Calculated properties

ZrSiC₂ in P3m1; PET-MAD-S 1.6 (machine-learned potential) (remark: without LO-TO splitting); top zone-centre optical mode: 890 1/cm
ordered ZnSn₀.₅Ge₀.₅O₃ in R3; SevenNet-l3i5 (machine-learned potential) (remark: without LO-TO splitting); top zone-centre optical mode: 657 1/cm
WSSe in P3̄m1, -1.2% strain applied along the [11̄00] axis; GFN1-xTB (tight binding) (remark: without LO-TO splitting); top zone-centre optical mode: 428 1/cm; vs expt.: WSSe (Janus 2H-type monolayer, P3m1): highest zone-centre phonon = 423 cm⁻¹ (monolayer, 10 K, Raman)
ordered MgZr₀.₅Ti₀.₅O₃ in P4/mmm, at 5 GPa; DFT (PBE) (remark: without LO-TO splitting); top zone-centre optical mode: 909 1/cm
CoZnAl in F4̄3m; MACE-MPA-0 (machine-learned potential) (remark: without LO-TO splitting); top zone-centre optical mode: 268 1/cm
Ga₂AlAs₃ in Imm2, (001) in-plane biaxial strain of +2%, no out-of-plane cell relaxation; DFT (PBEsol) (remark: without LO-TO splitting); top zone-centre optical mode: 338 1/cm
Ba₂Au₂CS in P6̄m2; PET-MAD-S 1.6 (machine-learned potential) (remark: without LO-TO splitting); top zone-centre optical mode: 174 1/cm
HfSSe in C2/m; PET-OMat-S+D3(BJ) (machine-learned potential) (remark: without LO-TO splitting); top zone-centre optical mode: 310 1/cm
Ga3AlP2As2 in Cm, +0.75% uniaxial strain along [001]; DFT (PBE) (remark: without LO-TO splitting); top zone-centre optical mode: 414 1/cm
1T-tantalum diselenide, -1.5% (0001) biaxial strain; PBE+D3(BJ) (remark: without LO-TO splitting); top zone-centre optical mode: 274 1/cm
In₃PAs₂ in Imm2; PET-OMat-S (machine-learned potential) (remark: without LO-TO splitting); top zone-centre optical mode: 292 1/cm
HgCd5Se5Te in Cm; PET-MAD-S 1.6 (machine-learned potential) (remark: without LO-TO splitting); top zone-centre optical mode: 186 1/cm